At the HSE06+D3(BJ) level, C4MnNS5 (C2/c, no. 15) shows an effective mass of electrons of 2.00 m0. At the DFT (PBEsol) level, Sn3Si3N8 (C2) shows a directionally averaged hole effective mass (harmonic mean) of 1.433 m0. According to DFT-LDA, Nb2V2Pt (Pm, no. 6) (ordered Pm structure with 55% unlike-atom pairs) (remark: doubtful: it includes the strain energy of another functional's geometry) has an energy relative to the P2/m ordering of 10.32 meV atom⁻¹. According to vdW-DF-cx, MgV2O5 (Cmcm, no. 63) (under uniaxial strain of +2.4% in the [001] direction, other dimensions fixed) has a calculated energy band gap of 0.52 eV. At the rev-vdW-DF2 level, TiSn3S2Se4Te2 (P3m1, no. 156) shows a heat of formation of -0.28 eV/atom. At the DFT (PBEsol) level, KNbS3 (Amm2) (remark: without LO-TO splitting) shows a highest optical phonon frequency at Γ of 420 cm-1. At the DFT (PBEsol) level, CrCo7 (P4/mmm, no. 123) (remark: doubtful) shows a lattice parameter a of 4.900 Å, a unit-cell edge length c of 3.444 Å, a mass density of 9.328 g cm⁻³, an average nearest-neighbor distance of 2.442 Å, a smallest first-neighbour distance of cobalt of 2.441 Å and a largest Co–ligand distance in the first coordination shell of 2.454 Å. According to PBEsol+D3(BJ), CH3Cl3Sn (Pnma, no. 62) (shear strain of +3.6% between the [001] and [010] directions) has an effective mass of electrons of 0.79 m0. According to HSE06 hybrid DFT, CaGe2O5 (P-1, no. 2) (at p = 12 GPa) has a relative change in volume ΔV/V_0 of -7.735 %. According to EAM (force field), WPt4 (I4/m, no. 87) has an elastic constant C44 of 52.90 GPa, a Hill-averaged Poisson ratio of 0.420, a longitudinal wave velocity of the polycrystalline aggregate of 3.648 km s⁻¹, a polycrystalline shear wave velocity of 1.353 km s⁻¹ and a Debye temperature from elastic constants of 182.8 K. According to DFT-LDA, HfSeTe (P3m1, no. 156) has a N(E) within ~0.2 eV of E_F of 0.268 states/eV per atom and an average v_F of 4.634 10⁵ m/s. Experiment gives C18H8N4O2 (C2/m) at ambient pressure a volume of 10.04 Å³/atom (296 K, diffraction). According to HSE06+D3(BJ), C18H8N4O2 (C2/m, no. 12) (at p = 4 GPa) has an atomic volume of 8.3 Å³/atom. According to r2SCAN meta-GGA, NbTiCSi (R3m, no. 160) has a mass density of 5.520 g cm⁻³, an average nearest-neighbor distance of 2.286 Å, a lattice parameter a of 3.078 Å, a unit-cell edge length c of 19.89 Å and a ⟨d_NN⟩ (Nb site, 3-fold coordination) of 2.192 Å. At the PET-OMat-S (machine-learned potential) level, MnAlBSnO6 (R3, no. 146) shows an atomic volume of 10.7 Å³/atom. At the HSE06 hybrid DFT level, MnPt2Al (Cmmm) (+3% biaxial strain in the (010) plane, other dimensions held) (remark: not the ground state) shows a net spin moment of 1.16 μ_B/atom. At the WC level, AgBGeO4 (I-4, no. 82) shows a calculated energy band gap of 1.48 eV. According to r2SCAN+D3(BJ), Sb2S2Se (R-3m) has an effective mass of electrons of 0.20 m0. According to DFT (PBEsol), KAuH3 (I4/mmm, no. 139) has a K_0 of 22 GPa. At the optB88-vdW level, BiSb3As4S4 (Cm, no. 8) (remark: doubtful: it includes the strain energy of another functional's geometry) shows a heat of formation of -0.17 eV/atom. In experiments on C2N2S2Se (Pnma), a = 9.89, b = 13.036, c = 4.423 Å (diffraction, on the paper's own axes). At the r2SCAN+D3(BJ) level, C2N2S2Se (Pnma) shows a lattice parameter a of 9.665 Å, a lattice constant b of 12.91 Å, a unit-cell edge length c of 4.308 Å, a mass density of 2.410 g cm⁻³, an average nearest-neighbor distance of 1.462 Å and a smallest first-neighbour distance of carbon of 1.163 Å. At the vdW-DF2 level, ordered Cd0.75Zn0.25S0.25Te0.25Se0.5 (Amm2, no. 38) shows an atomic volume of 31.2 Å³/atom. Experiment gives unstrained PbO (β-PbO massicot, orthorhombic, Pbcm) a band gap of 2.7 eV. According to rev-vdW-DF2, beta-PbO (under uniaxial strain of +0.8% in the [001] direction) has a calculated energy band gap of 2.00 eV. When KNbO3 (Amm2) is measured, the volume is 12.94 Å³/atom (diffraction). According to r2SCAN-L, KNbO3 (Amm2, no. 38) has an atomic volume of 13.0 Å³/atom. According to PET-OMat-S (machine-learned potential), TiNb11 (Immm) (at 2 GPa) has an atomic volume of 18.0 Å³/atom.